r2SCAN gives Ru4AlGe5 (Amm2) a volume of 14.3 Å³/atom.
r2SCAN predicts that Mn2Co5 (C2/m) (remark: doubtful) has a volume of 11.7 Å³/atom.
HSE06+D3 gives ZrTeSe4 (C2/m) a volume of 27.1 Å³/atom.
As measured, CaTiO3 (Pnma) has a volume of 11.17 Å³/atom (diffraction). r2SCAN predicts that orthorhombic CaTiO3 (Pnma) has a volume of 11.2 Å³/atom.